Calculated properties

- wurtzite MgTe (P63mc): DFT-PBE volume 34.5 Å³ per atom [observed: volume = 33.00 Å³/atom (diffraction)]
- Ga2O2Se (I4/mmm): SevenNet-0 (machine-learned potential) volume 13.6 Å³ per atom